Relaxed structures from a DFT study of interstitial Mn in MoSi2 (P6222)

They can include metastable forms and reference structures, such as a clean host or a free molecule. Learned potentials proposed many of the starting structures, and made any amorphous part.

A periodic cell (MnMo24Si48, charge +3), relaxed in r2SCAN with forces of up to 0.16 eV/Å left:
73
Lattice="0 -7.9397 -6.5772 0 -7.9397 6.5772 -9.1679 0 -6.5772" pbc="T T T"
Si -8.096 -8.61 -10.971
Mo -5.731 -5.955 -8.876
Mo -8.027 -9.925 -8.792
Si -8.054 -7.298 -8.794
Si -8.007 -4.598 -8.794
Si -5.696 -8.674 -8.67
Si -7.155 -13.108 -6.742
Mo -4.546 -11.852 -6.562
Si -6.865 -10.573 -6.567
Si -9.154 -9.242 -6.585
Si -4.564 -9.24 -6.558
Mo -6.867 -7.915 -6.592
Mo -2.305 -7.934 -6.573
Si -9.142 -6.648 -6.589
Si -4.575 -6.632 -6.604
Si -6.881 -5.28 -6.603
Mo -9.15 -3.979 -6.572
Mo -4.588 -3.996 -6.591
Si -6.894 -2.672 -6.558
Mn -5.721 -13.887 -5.424
Mo -8.11 -13.899 -4.388
Si -8.066 -11.231 -4.391
Si -3.366 -11.238 -4.396
Mo -1.147 -9.923 -4.408
Mo -5.758 -9.836 -4.371
Si -8.042 -8.581 -4.375
Si -3.462 -8.584 -4.404
Si -5.725 -7.253 -4.373
Si -1.136 -7.277 -4.387
Mo -8.005 -5.967 -4.381
Mo -3.458 -5.941 -4.382
Si -5.737 -4.655 -4.371
Si -1.183 -4.627 -4.382
Si -8 -3.326 -4.405
Si -3.419 -3.327 -4.375
Mo -5.705 -2.069 -4.369
Si -5.748 -15.56 -4.195
Si -5.728 -12.223 -4.188
Si -3.4 -7.319 -2.281
Si -8.063 -4.59 -2.278
Si -3.457 -15.249 -2.22
Mo -1.139 -13.896 -2.18
Si -3.412 -12.558 -2.219
Si -1.194 -11.247 -2.206
Mo -8.046 -9.93 -2.192
Mo -3.438 -9.929 -2.215
Si -5.698 -8.571 -2.158
Si -1.103 -8.605 -2.206
Si -8.065 -7.296 -2.164
Mo -1.155 -5.956 -2.183
Si -3.401 -4.616 -2.164
Si -5.768 -3.341 -2.155
Si -1.16 -3.319 -2.199
Mo -3.418 -1.982 -2.193
Si -5.765 -11.176 -2.091
Mo -5.733 -5.958 -2.116
Si -4.308 -6.759 -0.167
Si -0.048 -14.604 0.002
Si -2.316 -13.201 -0.012
Mo -0.046 -11.856 -0.019
Si -2.302 -10.609 -0.008
Si -4.593 -9.281 0.012
Mo -6.907 -7.997 0.017
Mo -2.241 -7.994 -0.019
Si -2.247 -5.247 0.001
Si -2.288 -2.671 -0.018
Si 0 -1.301 -0.017
Mo -1.146 -9.923 2.175
Si -3.397 -8.617 2.189
Si -1.11 -7.28 2.195
Mo -3.349 -5.951 2.185
Si -1.157 -4.634 2.191
Si -1.136 -8.592 4.378

A periodic cell (MnMo24Si48, charge +1), relaxed in r2SCAN with forces of up to 0.17 eV/Å left:
73
Lattice="0 -7.9397 -6.5772 0 -7.9397 6.5772 -9.1679 0 -6.5772" pbc="T T T"
Mn -9.057 -7.743 -11.866
Si -7.709 -8.818 -10.797
Si -5.699 -8.591 -8.758
Si -8.082 -7.296 -8.77
Mo -5.754 -5.967 -8.772
Mo -8 -9.952 -8.704
Si -8.004 -4.61 -8.747
Si -9.048 -14.366 -6.877
Si -6.833 -13.202 -6.578
Mo -9.166 -11.886 -6.59
Mo -4.578 -11.901 -6.568
Si -6.843 -10.625 -6.566
Si -4.592 -9.234 -6.594
Mo -2.333 -7.964 -6.604
Mo -6.872 -7.936 -6.578
Si -9.151 -6.652 -6.57
Si -4.581 -6.647 -6.59
Si -6.879 -5.261 -6.581
Mo -9.165 -3.969 -6.586
Mo -4.582 -3.985 -6.572
Si -6.859 -2.659 -6.586
Si -5.682 -15.193 -4.418
Mo -8.015 -13.836 -4.373
Si -5.753 -12.55 -4.375
Si -3.424 -11.262 -4.373
Si -8.009 -11.242 -4.383
Mo -5.739 -9.914 -4.391
Si -8.036 -8.6 -4.406
Si -3.526 -8.641 -4.397
Si -5.73 -7.275 -4.402
Mo -8.024 -5.951 -4.4
Mo -3.49 -5.937 -4.375
Si -1.159 -4.658 -4.395
Si -5.762 -4.614 -4.383
Si -8.03 -3.351 -4.392
Si -3.39 -3.342 -4.387
Mo -5.671 -2.033 -4.382
Mo -1.202 -9.929 -4.35
Si -1.519 -7.299 -4.135
Mo -1.18 -13.872 -2.259
Si -8.009 -7.312 -2.267
Si -3.477 -15.24 -2.2
Si -3.431 -12.576 -2.189
Si -1.209 -11.263 -2.206
Si -5.753 -11.25 -2.184
Mo -8.016 -9.927 -2.213
Mo -3.472 -9.943 -2.174
Si -5.686 -8.586 -2.208
Si -3.486 -7.297 -2.175
Mo -5.707 -5.943 -2.216
Si -7.971 -4.614 -2.208
Si -3.432 -4.613 -2.189
Si -5.734 -3.335 -2.187
Si -1.2 -3.332 -2.207
Mo -3.453 -1.989 -2.213
Si -1.112 -8.624 -2.143
Mo -1.183 -5.923 -2.131
Mo -6.814 -7.898 -0.073
Si -0.079 -1.412 -0.123
Si -2.299 -13.24 0.009
Si -2.29 -10.623 -0.002
Si -4.594 -9.219 -0.008
Si 0 -9.231 0.013
Mo -2.281 -7.942 0
Si -4.563 -6.64 -0.014
Si -2.315 -5.255 0.008
Si -2.302 -2.668 -0.013
Mo -1.141 -9.93 2.184
Si -3.448 -8.595 2.187
Si -1.135 -7.29 2.173
Mo -3.454 -5.958 2.182
Si -1.184 -4.596 2.179
Si -1.138 -8.575 4.364

A periodic cell (MnMo24Si48, charge +1, atomic moments summing to 3.7 μB), relaxed in r2SCAN with forces of up to 0.12 eV/Å left:
73
Lattice="0 -7.9397 -6.5772 0 -7.9397 6.5772 -9.1679 0 -6.5772" pbc="T T T"
Si -8.086 -8.603 -10.966
Mo -8.045 -9.931 -8.792
Si -8.06 -7.294 -8.788
Mo -5.749 -5.966 -8.78
Si -8.022 -4.613 -8.781
Si -5.73 -8.696 -8.655
Si -7.153 -13.044 -6.823
Mo -4.585 -11.855 -6.573
Si -6.89 -10.565 -6.563
Si -4.587 -9.257 -6.558
Mo -6.894 -7.941 -6.574
Mo -2.318 -7.947 -6.572
Si -4.593 -6.647 -6.589
Si -6.903 -5.284 -6.588
Mo -4.603 -3.988 -6.575
Si -6.905 -2.683 -6.566
Mn -5.808 -13.947 -5.499
Mo -8.122 -13.881 -4.383
Si -3.4 -11.265 -4.388
Si -8.068 -11.246 -4.385
Mo -5.765 -9.878 -4.368
Mo -1.166 -9.934 -4.395
Si -8.062 -8.595 -4.372
Si -3.471 -8.607 -4.409
Si -5.74 -7.278 -4.381
Si -1.154 -7.285 -4.389
Mo -8.042 -5.974 -4.393
Mo -3.46 -5.957 -4.392
Si -5.759 -4.657 -4.379
Si -1.191 -4.63 -4.378
Si -8.026 -3.32 -4.417
Si -3.439 -3.34 -4.375
Mo -5.732 -2.067 -4.369
Si -5.732 -12.298 -4.172
Si -5.682 -15.541 -4.139
Si -3.409 -7.339 -2.299
Si -8.112 -4.59 -2.311
Si -3.478 -15.26 -2.201
Mo -1.163 -13.903 -2.181
Si -3.437 -12.577 -2.204
Si -1.223 -11.258 -2.2
Mo -8.059 -9.935 -2.192
Mo -3.456 -9.938 -2.215
Si -5.714 -8.586 -2.167
Si -1.117 -8.608 -2.202
Si -8.072 -7.297 -2.172
Mo -5.752 -5.968 -2.185
Mo -1.173 -5.967 -2.183
Si -3.426 -4.635 -2.175
Si -5.79 -3.351 -2.172
Si -1.184 -3.328 -2.194
Mo -3.44 -2.001 -2.189
Si -5.777 -11.196 -2.096
Si -4.317 -6.735 -0.221
Si -0.037 -14.614 0.005
Si -2.328 -13.212 -0.008
Mo -0.068 -11.867 -0.015
Si -2.323 -10.609 -0.002
Si -4.606 -9.283 0.012
Si -0.012 -9.255 -0.003
Mo -6.918 -8.032 0.005
Mo -2.267 -7.994 -0.013
Si -0.001 -6.658 -0.011
Si -2.28 -5.248 0.004
Mo -0.011 -3.986 0.006
Si -2.302 -2.677 -0.012
Si -0.026 -1.315 -0.008
Mo -1.165 -9.933 2.186
Si -3.41 -8.636 2.189
Si -1.141 -7.296 2.198
Mo -3.388 -5.981 2.197
Si -1.177 -4.643 2.195
Si -1.145 -8.603 4.385

A periodic cell (MnMo24Si48, charge -1), relaxed in r2SCAN with forces of up to 0.19 eV/Å left:
73
Lattice="0 -7.9397 -6.5772 0 -7.9397 6.5772 -9.1679 0 -6.5772" pbc="T T T"
Si -7.66 -8.663 -10.75
Mo -5.723 -5.947 -8.758
Si -7.988 -4.622 -8.785
Mo -7.984 -9.945 -8.712
Si -5.7 -8.586 -8.743
Si -8.071 -7.268 -8.747
Si -9.043 -14.399 -6.787
Si -6.84 -13.197 -6.589
Mo -9.164 -11.892 -6.59
Mo -4.582 -11.909 -6.561
Si -6.851 -10.617 -6.565
Si -4.598 -9.24 -6.592
Mo -2.366 -7.993 -6.619
Mo -6.879 -7.929 -6.567
Si -4.582 -6.655 -6.588
Si -9.164 -6.648 -6.568
Si -6.881 -5.254 -6.586
Mo -4.582 -3.972 -6.568
Si -6.872 -2.635 -6.576
Mn 0.001 -7.936 -5.327
Si -5.649 -15.184 -4.404
Mo -7.965 -13.859 -4.375
Si -5.753 -12.554 -4.373
Si -7.995 -11.265 -4.386
Si -3.42 -11.262 -4.374
Mo -1.215 -9.956 -4.371
Mo -5.731 -9.918 -4.39
Si -8.042 -8.594 -4.398
Si -3.519 -8.635 -4.398
Si -5.724 -7.282 -4.394
Mo -8.028 -5.946 -4.397
Mo -3.497 -5.924 -4.38
Si -5.777 -4.602 -4.389
Si -1.151 -4.643 -4.397
Si -8.021 -3.297 -4.401
Si -3.395 -3.336 -4.389
Mo -5.675 -2.015 -4.383
Si -1.511 -7.218 -4.175
Si -3.48 -15.238 -2.196
Mo -1.159 -13.882 -2.237
Si -3.423 -12.571 -2.179
Si -1.19 -11.259 -2.208
Si -5.752 -11.25 -2.18
Mo -8.016 -9.939 -2.234
Mo -3.455 -9.937 -2.179
Si -5.694 -8.583 -2.193
Si -1.106 -8.611 -2.171
Si -8.015 -7.311 -2.235
Si -3.473 -7.297 -2.167
Mo -5.706 -5.938 -2.22
Si -7.975 -4.605 -2.214
Si -3.438 -4.612 -2.188
Si -5.737 -3.33 -2.189
Si -1.2 -3.336 -2.213
Mo -3.469 -2.003 -2.22
Mo -1.191 -5.936 -2.133
Si -0.125 -1.476 -0.207
Si -2.295 -13.244 0
Si -2.287 -10.627 -0.007
Si -4.585 -9.225 -0.011
Si -0.002 -9.231 0.007
Mo -2.286 -7.952 0.011
Mo -6.796 -7.885 -0.04
Si -4.569 -6.639 -0.017
Si -2.317 -5.263 0.014
Mo 0.001 -3.986 -0.013
Si -2.327 -2.681 -0.012
Mo -1.145 -9.931 2.181
Si -3.447 -8.597 2.184
Si -1.129 -7.286 2.177
Mo -3.443 -5.96 2.188
Si -1.176 -4.611 2.193
Si -1.157 -8.571 4.342

A periodic cell (MnMo24Si48, charge -1, atomic moments summing to 1.9 μB), relaxed in r2SCAN with forces of up to 0.14 eV/Å left:
73
Lattice="0 -7.9397 -6.5772 0 -7.9397 6.5772 -9.1679 0 -6.5772" pbc="T T T"
Si -7.693 -8.622 -10.729
Si -7.972 -4.618 -8.766
Mo -7.992 -9.946 -8.711
Si -5.695 -8.58 -8.744
Si -8.058 -7.264 -8.734
Mo -5.699 -5.939 -8.745
Si -9.035 -14.326 -6.821
Si -6.837 -13.199 -6.585
Mo -4.585 -11.908 -6.564
Si -6.853 -10.616 -6.567
Si -4.589 -9.237 -6.589
Mo -2.348 -7.976 -6.638
Mo -6.877 -7.929 -6.57
Si -9.162 -6.651 -6.565
Si -4.573 -6.653 -6.584
Si -6.872 -5.261 -6.577
Mo -9.164 -3.995 -6.592
Mo -4.584 -3.971 -6.554
Si -6.873 -2.642 -6.577
Mn 0.001 -7.933 -5.43
Si -5.671 -15.181 -4.391
Si -5.746 -12.555 -4.363
Si -7.991 -11.279 -4.391
Si -3.426 -11.263 -4.367
Mo -5.728 -9.92 -4.397
Si -8.037 -8.593 -4.405
Si -3.501 -8.637 -4.387
Si -5.72 -7.279 -4.394
Mo -8.024 -5.945 -4.395
Mo -3.473 -5.938 -4.375
Si -1.138 -4.657 -4.396
Si -5.775 -4.598 -4.384
Si -8.032 -3.284 -4.399
Si -3.395 -3.34 -4.384
Mo -5.699 -2.001 -4.379
Mo -7.957 -13.855 -4.326
Mo -1.216 -9.96 -4.328
Si -1.48 -7.261 -4.152
Mo -1.166 -13.875 -2.257
Mo -8.009 -9.946 -2.255
Si -3.477 -15.235 -2.205
Si -3.431 -12.569 -2.178
Si -5.743 -11.25 -2.178
Si -1.203 -11.262 -2.19
Mo -3.474 -9.943 -2.168
Si -5.698 -8.586 -2.205
Si -1.115 -8.615 -2.155
Si -8.023 -7.309 -2.243
Si -3.479 -7.302 -2.168
Mo -5.708 -5.937 -2.221
Si -7.975 -4.602 -2.22
Si -3.439 -4.615 -2.187
Si -5.734 -3.327 -2.188
Si -1.199 -3.34 -2.221
Mo -3.465 -2.003 -2.222
Mo -1.184 -5.937 -2.132
Si -0.131 -1.55 -0.236
Mo -6.82 -7.902 -0.061
Si -2.295 -13.238 0.002
Mo -0.005 -11.883 -0.015
Si -2.296 -10.62 0.002
Si -4.596 -9.226 -0.008
Si -0.006 -9.228 0.012
Mo -2.291 -7.95 0.008
Si -4.579 -6.644 -0.012
Si -2.316 -5.262 0.011
Si -2.331 -2.679 -0.01
Mo -1.147 -9.933 2.182
Si -3.451 -8.599 2.184
Si -1.132 -7.288 2.171
Mo -3.446 -5.959 2.18
Si -1.179 -4.598 2.187
Si -1.149 -8.573 4.336

A periodic cell (MnMo24Si48, charge -3), relaxed in r2SCAN with forces of up to 0.13 eV/Å left:
73
Lattice="0 -7.9397 -6.5772 0 -7.9397 6.5772 -9.1679 0 -6.5772" pbc="T T T"
Si -7.753 -8.617 -10.76
Si -7.967 -4.624 -8.775
Mo -7.984 -9.945 -8.71
Si -5.697 -8.585 -8.746
Si -8.058 -7.271 -8.745
Mo -5.689 -5.934 -8.738
Si -9.055 -14.323 -6.792
Si -6.84 -13.198 -6.591
Mo -4.582 -11.909 -6.559
Si -6.851 -10.612 -6.564
Si -4.584 -9.237 -6.585
Mo -2.345 -8.017 -6.645
Mo -6.876 -7.926 -6.568
Si -9.16 -6.655 -6.57
Si -4.558 -6.664 -6.579
Si -6.868 -5.26 -6.576
Mo -9.156 -4.015 -6.601
Si -6.875 -2.635 -6.572
Mo -4.581 -3.971 -6.541
Mn -0.001 -7.936 -5.479
Si -5.681 -15.19 -4.378
Si -5.743 -12.559 -4.361
Si -7.988 -11.294 -4.388
Si -3.429 -11.259 -4.364
Mo -5.728 -9.916 -4.396
Si -8.038 -8.592 -4.399
Si -3.49 -8.627 -4.375
Si -5.713 -7.277 -4.393
Mo -8.023 -5.945 -4.395
Mo -3.47 -5.936 -4.372
Si -1.136 -4.661 -4.403
Si -5.781 -4.591 -4.385
Si -8.035 -3.278 -4.405
Si -3.392 -3.346 -4.385
Mo -5.705 -2.001 -4.377
Mo -7.929 -13.875 -4.323
Mo -1.246 -9.942 -4.324
Si -1.42 -7.26 -4.185
Mo -1.169 -13.865 -2.254
Mo -8.007 -9.956 -2.252
Si -3.477 -15.24 -2.195
Si -3.429 -12.57 -2.174
Si -1.208 -11.257 -2.197
Si -5.745 -11.25 -2.173
Mo -3.486 -9.948 -2.161
Si -5.698 -8.581 -2.194
Si -1.115 -8.607 -2.168
Si -8.038 -7.306 -2.228
Si -3.477 -7.298 -2.17
Mo -5.698 -5.929 -2.228
Si -7.975 -4.595 -2.221
Si -3.439 -4.619 -2.192
Si -5.734 -3.323 -2.192
Si -1.199 -3.347 -2.223
Mo -3.478 -2.013 -2.229
Mo -1.19 -5.939 -2.132
Si -0.113 -1.555 -0.212
Mo -6.819 -7.864 -0.068
Si -2.292 -13.245 0.006
Mo -0.01 -11.864 -0.022
Si -2.299 -10.621 0.003
Si -4.61 -9.216 -0.003
Si -0.006 -9.224 0.006
Mo -2.289 -7.953 0.008
Si -4.583 -6.643 -0.008
Si -2.315 -5.267 0.013
Si -2.328 -2.682 -0.016
Mo -1.15 -9.93 2.182
Si -3.458 -8.601 2.184
Si -1.132 -7.288 2.177
Mo -3.447 -5.961 2.182
Si -1.183 -4.583 2.19
Si -1.137 -8.578 4.35

A periodic cell (MnMo24Si48, charge -3, atomic moments summing to 1.8 μB), relaxed in r2SCAN with forces of up to 0.15 eV/Å left:
73
Lattice="0 -7.9397 -6.5772 0 -7.9397 6.5772 -9.1679 0 -6.5772" pbc="T T T"
Si -7.737 -8.588 -10.727
Si -7.973 -4.609 -8.764
Mo -7.987 -9.942 -8.709
Si -5.7 -8.58 -8.744
Si -8.054 -7.249 -8.724
Mo -5.706 -5.93 -8.743
Si -9.018 -14.324 -6.826
Si -6.83 -13.192 -6.588
Mo -9.16 -11.876 -6.581
Mo -4.586 -11.912 -6.562
Si -6.85 -10.616 -6.566
Si -4.591 -9.237 -6.591
Mo -2.372 -7.996 -6.635
Mo -6.88 -7.927 -6.56
Si -9.166 -6.653 -6.559
Si -4.572 -6.653 -6.584
Si -6.88 -5.253 -6.573
Si -6.886 -2.624 -6.582
Mo -4.585 -3.97 -6.547
Mn -0.002 -7.942 -5.476
Si -5.677 -15.183 -4.39
Si -5.742 -12.558 -4.358
Si -7.983 -11.279 -4.39
Si -3.43 -11.264 -4.364
Mo -5.71 -9.925 -4.403
Si -8.031 -8.589 -4.403
Si -3.493 -8.638 -4.39
Si -5.708 -7.282 -4.391
Mo -8.009 -5.951 -4.393
Mo -3.456 -5.947 -4.379
Si -1.136 -4.662 -4.396
Si -5.774 -4.596 -4.385
Si -8.034 -3.277 -4.398
Si -3.395 -3.343 -4.385
Mo -5.715 -1.99 -4.383
Mo -7.943 -13.855 -4.331
Mo -1.233 -9.964 -4.329
Si -1.435 -7.291 -4.152
Mo -1.166 -13.87 -2.268
Mo -8.009 -9.925 -2.283
Si -3.48 -15.234 -2.196
Si -3.426 -12.572 -2.175
Si -1.206 -11.268 -2.192
Si -5.753 -11.245 -2.178
Mo -3.472 -9.947 -2.166
Si -5.693 -8.585 -2.199
Si -8.033 -7.311 -2.245
Si -3.474 -7.303 -2.17
Mo -5.696 -5.933 -2.226
Si -7.975 -4.604 -2.219
Si -3.436 -4.618 -2.19
Si -5.735 -3.322 -2.192
Si -1.192 -3.334 -2.215
Mo -3.477 -2.004 -2.229
Si -1.118 -8.626 -2.148
Mo -1.187 -5.939 -2.132
Si -0.149 -1.562 -0.252
Mo -6.799 -7.884 -0.058
Si -2.289 -13.258 -0.001
Si -2.292 -10.628 0.003
Si -4.598 -9.227 -0.008
Si -0.002 -9.225 0.016
Mo -2.289 -7.955 0.017
Si -4.576 -6.644 -0.014
Si -2.32 -5.262 0.013
Mo -0.028 -4.01 0.014
Si -2.338 -2.689 -0.012
Mo -1.156 -9.932 2.18
Si -3.46 -8.597 2.188
Si -1.131 -7.29 2.176
Mo -3.452 -5.961 2.18
Si -1.183 -4.601 2.19
Si -1.135 -8.569 4.335

A periodic cell (MnMo24Si48, charge -2, atomic moments summing to 1 μB), relaxed in r2SCAN with forces of up to 0.12 eV/Å left:
73
Lattice="0 -7.9397 -6.5772 0 -7.9397 6.5772 -9.1679 0 -6.5772" pbc="T T T"
Si -7.72 -8.601 -10.731
Si -7.971 -4.618 -8.774
Mo -7.985 -9.945 -8.708
Si -5.699 -8.581 -8.744
Si -8.059 -7.259 -8.732
Mo -5.699 -5.935 -8.743
Si -9.02 -14.342 -6.819
Si -6.832 -13.197 -6.589
Mo -4.584 -11.909 -6.566
Si -6.852 -10.614 -6.566
Si -4.593 -9.236 -6.588
Mo -2.366 -7.996 -6.631
Mo -6.878 -7.924 -6.565
Si -4.573 -6.655 -6.583
Si -9.164 -6.65 -6.566
Si -6.874 -5.255 -6.578
Mo -9.166 -3.994 -6.596
Mo -4.583 -3.97 -6.55
Si -6.88 -2.63 -6.575
Mn -0.002 -7.935 -5.445
Si -5.67 -15.183 -4.387
Si -5.744 -12.555 -4.365
Si -7.99 -11.282 -4.389
Si -3.428 -11.264 -4.368
Mo -5.73 -9.918 -4.396
Si -8.039 -8.592 -4.401
Si -3.503 -8.636 -4.383
Si -5.716 -7.28 -4.393
Mo -8.023 -5.942 -4.396
Mo -3.467 -5.944 -4.376
Si -1.134 -4.666 -4.399
Si -5.777 -4.595 -4.386
Si -8.036 -3.276 -4.4
Si -3.394 -3.343 -4.386
Mo -5.704 -1.995 -4.38
Mo -7.939 -13.859 -4.335
Mo -1.235 -9.958 -4.335
Si -1.455 -7.282 -4.153
Mo -1.163 -13.872 -2.252
Mo -8.011 -9.948 -2.252
Si -3.479 -15.237 -2.196
Si -3.428 -12.572 -2.174
Si -1.204 -11.264 -2.197
Si -5.746 -11.249 -2.175
Mo -3.477 -9.946 -2.166
Si -5.695 -8.584 -2.194
Si -1.113 -8.621 -2.153
Si -8.019 -7.311 -2.242
Si -3.474 -7.301 -2.168
Mo -5.701 -5.934 -2.226
Si -7.972 -4.599 -2.221
Si -3.438 -4.617 -2.191
Si -5.736 -3.324 -2.192
Si -1.201 -3.343 -2.223
Mo -3.474 -2.007 -2.228
Mo -1.188 -5.936 -2.129
Si -0.145 -1.534 -0.239
Mo -6.802 -7.884 -0.054
Si -2.288 -13.25 0.003
Mo -0.003 -11.884 -0.018
Si -2.294 -10.625 0
Si -4.595 -9.224 -0.007
Si -0.004 -9.229 0.011
Mo -2.29 -7.954 0.012
Si -4.576 -6.644 -0.011
Si -2.316 -5.264 0.012
Si -2.336 -2.681 -0.014
Mo -1.148 -9.934 2.18
Si -3.455 -8.598 2.185
Si -1.13 -7.288 2.175
Mo -3.443 -5.961 2.182
Si -1.18 -4.595 2.19
Si -1.155 -8.572 4.336

A periodic cell (MnMo24Si48, atomic moments summing to 0.9 μB), relaxed in r2SCAN with forces of up to 0.19 eV/Å left:
73
Lattice="0 -7.9397 -6.5772 0 -7.9397 6.5772 -9.1679 0 -6.5772" pbc="T T T"
Mn -9.107 -7.793 -11.879
Si -7.683 -8.772 -10.789
Si -5.703 -8.586 -8.751
Si -8.075 -7.289 -8.769
Mo -5.742 -5.96 -8.773
Si -8.004 -4.62 -8.766
Mo -7.995 -9.943 -8.717
Si -9.031 -14.36 -6.859
Si -6.828 -13.193 -6.588
Mo -9.163 -11.885 -6.593
Mo -4.577 -11.899 -6.56
Si -6.848 -10.617 -6.568
Si -4.592 -9.236 -6.594
Mo -2.34 -7.965 -6.612
Mo -6.879 -7.935 -6.574
Si -9.162 -6.65 -6.572
Si -4.583 -6.648 -6.591
Si -6.881 -5.264 -6.589
Mo -9.164 -3.971 -6.578
Mo -4.585 -3.986 -6.57
Si -6.863 -2.659 -6.584
Si -5.671 -15.19 -4.416
Mo -7.983 -13.817 -4.384
Si -5.751 -12.548 -4.376
Si -3.421 -11.262 -4.371
Si -8.004 -11.24 -4.384
Mo -5.737 -9.918 -4.39
Si -8.039 -8.597 -4.405
Si -3.527 -8.641 -4.393
Si -5.728 -7.281 -4.398
Mo -8.024 -5.951 -4.399
Mo -3.488 -5.932 -4.377
Si -1.154 -4.656 -4.4
Si -5.766 -4.612 -4.388
Si -8.02 -3.337 -4.392
Si -3.39 -3.34 -4.387
Mo -5.672 -2.025 -4.381
Mo -1.205 -9.945 -4.335
Si -1.546 -7.291 -4.128
Mo -1.172 -13.877 -2.256
Si -8.005 -7.313 -2.258
Si -3.478 -15.237 -2.205
Si -3.433 -12.571 -2.185
Si -5.754 -11.254 -2.181
Si -1.207 -11.265 -2.197
Mo -8.018 -9.929 -2.224
Mo -3.474 -9.944 -2.177
Si -5.694 -8.584 -2.201
Si -3.481 -7.299 -2.164
Mo -5.704 -5.936 -2.221
Si -7.972 -4.611 -2.21
Si -3.434 -4.611 -2.184
Si -5.728 -3.335 -2.185
Si -1.193 -3.334 -2.21
Mo -3.455 -1.994 -2.213
Si -1.121 -8.624 -2.142
Mo -1.187 -5.935 -2.14
Mo -6.816 -7.905 -0.06
Si -0.091 -1.445 -0.146
Si -2.295 -13.238 0.003
Si -2.292 -10.62 -0.001
Si -4.588 -9.224 -0.012
Si -0.004 -9.231 0.012
Mo -2.289 -7.947 0.013
Si -4.57 -6.638 -0.016
Si -2.31 -5.256 0.008
Si -2.305 -2.667 -0.011
Mo -1.143 -9.934 2.184
Si -3.45 -8.597 2.186
Si -1.13 -7.293 2.176
Mo -3.45 -5.957 2.181
Si -1.182 -4.601 2.184
Si -1.144 -8.58 4.36

A periodic cell (MnMo24Si48, charge +2, atomic moments summing to 0.9 μB), relaxed in r2SCAN:
73
Lattice="0 -7.9397 -6.5772 0 -7.9397 6.5772 -9.1679 0 -6.5772" pbc="T T T"
Si -8.047 -8.592 -10.953
Mo -8.027 -9.917 -8.787
Si -8.046 -7.282 -8.763
Si -7.992 -4.61 -8.759
Si -5.717 -8.624 -8.715
Mo -5.73 -5.956 -8.696
Si -7.267 -13.069 -6.864
Mo -4.547 -11.848 -6.58
Si -6.876 -10.573 -6.558
Si -9.145 -9.251 -6.563
Si -4.589 -9.222 -6.58
Mo -6.873 -7.94 -6.555
Mo -2.297 -7.935 -6.556
Si -9.147 -6.652 -6.568
Si -4.575 -6.644 -6.556
Si -6.884 -5.267 -6.557
Mo -9.163 -3.975 -6.557
Mo -4.585 -3.97 -6.553
Si -6.871 -2.684 -6.579
Si -9.167 -1.302 -6.58
Mo -8.054 -13.898 -4.364
Si -8.021 -11.254 -4.381
Si -3.409 -11.256 -4.377
Mo -5.733 -9.911 -4.38
Mo -1.145 -9.924 -4.394
Si -8.037 -8.598 -4.362
Si -3.457 -8.625 -4.421
Si -5.721 -7.283 -4.36
Si -1.123 -7.284 -4.37
Mo -8.013 -5.963 -4.377
Mo -3.448 -5.945 -4.377
Si -5.742 -4.626 -4.358
Si -1.17 -4.616 -4.362
Si -8.002 -3.283 -4.424
Si -3.422 -3.311 -4.362
Mo -5.728 -1.996 -4.378
Si -5.744 -15.314 -4.215
Si -5.72 -12.467 -4.204
Si -3.356 -7.351 -2.343
Si -8.107 -4.557 -2.343
Si -3.471 -15.24 -2.184
Mo -1.149 -13.892 -2.179
Si -3.417 -12.57 -2.186
Si -1.208 -11.244 -2.192
Mo -8.028 -9.934 -2.185
Mo -3.434 -9.935 -2.21
Si -5.682 -8.605 -2.163
Si -1.087 -8.606 -2.191
Si -8.066 -7.285 -2.177
Mo -5.731 -5.956 -2.159
Mo -1.147 -5.957 -2.179
Si -3.4 -4.628 -2.175
Si -5.782 -3.306 -2.159
Si -1.161 -3.317 -2.181
Mo -3.435 -1.978 -2.184
Si -5.747 -11.224 -2.134
Si -4.21 -6.817 -0.28
Si -0.049 -14.624 0.02
Si -2.312 -13.198 0.009
Mo -0.075 -11.85 0.004
Si -2.311 -10.599 0.016
Si -4.584 -9.288 0.019
Mo -6.908 -7.997 -0.005
Mo -2.215 -8.001 0.005
Si -2.249 -5.231 0.018
Si -2.289 -2.668 -0.002
Mn -5.721 -5.939 0.729
Mo -1.146 -9.923 2.209
Si -3.439 -8.595 2.2
Si -1.124 -7.292 2.215
Mo -3.406 -5.952 2.213
Si -1.169 -4.626 2.207
Si -1.136 -8.593 4.396
